DFT results

InScAl3Sb5 [Imm2] was studied in TM (remark: doubtful: it includes the strain energy of another functional's geometry), where its heat of formation equals -0.07 eV/atom.

Within GFN1-xTB (tight binding), rhombohedral Al1 Ga1 P2 [No. 160] (+0.75% biaxial strain in the (0001) plane) is found to have an E_strain of 1.160 meV per atom and an average in-plane normal stress (+ tensile, − compressive) of 1.120 GPa.

Within r2SCAN, cubic Mn2 Mo1 Si1 [No. 225] is found to have a volume per atom of 11.9 Å³/atom.

rhombohedral As1 Bi1 La2 [No. 166] was studied in PET-OMAD-S (machine-learned potential), where its volume per atom equals 32.3 Å³/atom.

Within r2SCAN, BaSrCd4Ag2Zn2 [Amm2] is found to have a K_0 of 47 GPa.

tetragonal Ba2 Ir1 O4 [No. 139] (-1.5% uniaxial strain along [110]) was studied in HSE06, where its calculated energy gap equals 0.00 eV. In experiments on Ba2 Ir1 O4 (I4/mmm), the band gap is 0.11 eV (film, 295 K, optical absorption edge).

Within optB88-vdW, cubic Cr1 Ir3 [No. 221] is found to have a min. optical phonon freq. at Γ (imag. as negative) of 117.5 cm-1.

Within HSEsol, cubic Ba1 O3 Ta1 [No. 221] is found to have a calculated energy gap of 0.00 eV.

tetragonal Cu1 Sn1 Ti2 [No. 123] was studied in optPBE-vdW, where its heat of formation equals -0.22 eV/atom.

orthorhombic Al3 As2 Ga1 P2 [No. 38] (-0.8% uniaxial strain along [100]) was studied in HSE06, where its calculated E_g^dir equals 2.138 eV.

HfVSi2O7 [C2] was studied in BEEF-vdW, where its volume per atom equals 12.0 Å³/atom.

orthorhombic Hf2 Mo1 N1 [No. 71] was studied in PBEsol, where its DOS near E_F (about ±0.2 eV) equals 0.645 states/eV per atom and its mean Fermi velocity ⟨v_F⟩ equals 3.090 10⁵ m/s.

Within HSE06, orthorhombic Mg1 Se1 Te4 Zn4 [No. 44] is found to have a calculated E_g^dir of 2.258 eV.

Within r2SCAN, rhombohedral Ge1 Mo1 Te3 [No. 148] is found to have a DOS near E_F (about ±0.2 eV) of 0.154 states/eV per atom, a spin polarization P close to the Fermi level of -4.95 % and a largest on-site spin moment of 2.532 Bohr magnetons.

Within PBEsol, K2SF4Cl2 [I4/m] (remark: without LO-TO splitting) is found to have a highest phonon wavenumber at q = 0 (without LO–TO splitting) of 493 cm-1.

Within SCAN0, trigonal F6 Ge2 Ni1 [No. 147] is found to have a largest on-site spin moment of 1.840 Bohr magnetons.

triclinic Ca1 H1 N2 Sr1 [No. 2] was studied in r2SCAN+SOC (remark: doubtful: it includes the strain energy of another functional's geometry), where its mixing enthalpy with respect to C2/c Sr2N2H and C2/c Ca2N2H equals 10.05 meV per atom.

Within optB86b-vdW, tetragonal Pd2 Sn1 Ti1 [No. 123] is found to have a heat of formation of -0.56 eV/atom.

Within HSE06, triclinic Ag2 Be1 Ge1 Se1 Te3 [No. 1] (-1.5% biaxial strain in the (001) plane) is found to have an a-axis lattice constant of 6.066 angstrom, a b of 6.161 angstrom, a length of lattice vector c of 7.150 angstrom, a density of 5.848 g/cm3, a mean nearest-neighbour distance of 2.441 angstrom and a min. Ag–1NN distance of 2.655 angstrom.

Within PBEsol, In2O3 [Pnnm] is found to have a min. optical phonon freq. at Γ (imag. as negative) of -122.5 cm-1.

Ba3S2Te [P-3m1] was studied in PET-OMAD-S+D3(BJ) (machine-learned potential), where its min. optical phonon freq. at Γ (imag. as negative) equals 65.21 cm-1.

Within r2SCAN, rhombohedral Al1 Au1 Te2 [No. 166] (remark: without LO-TO splitting) is found to have a highest phonon wavenumber at q = 0 (without LO–TO splitting) of 303 cm-1.

Within r2SCAN+D3(BJ), rhombohedral Ba3 Lu4 O9 [No. 146] is found to have a volume per atom of 16.0 Å³/atom. As measured, it has a volume of 16.24 Å³/atom (diffraction).

Within PBEsol, ScGe2SbSeS4 [Cm] is found to have a volume per atom of 22.1 Å³/atom.